First-principles data

Compound & Space group & Theory & Average volume per atom [Å³ per atom] & experiment \\
\hline
Ba2Se3 & I41md & r²SCAN+rVV10 & 31.7 & - \\
La2Fe3IrGe4 & P-4m2 & r2SCAN & 18.5 & - \\
C$_{15}$H$_{15}$FN$_2$OS & Cc, No. 9 & r²SCAN+rVV10 & 9.0 & - \\
Ru$_5$CuAl$_6$ & Immm, No. 71 & r2SCAN & 13.2 & - \\
AuSn$_4$SeS$_2$ & P2/m, No. 10 & r2SCAN & 24.2 & - \\
Sr$_8$ON$_4$ & F$\bar{4}$3m, No. 216 & r²SCAN+rVV10 & 24.9 & - \\
La$_2$Co$_3$ & Cmce, No. 64 & r2SCAN & 20.0 & volume 19.59 Å³/atom (diffraction) \\
Li2AgOsCl8 & P-1 & r²SCAN+rVV10 & 22.4 & - \\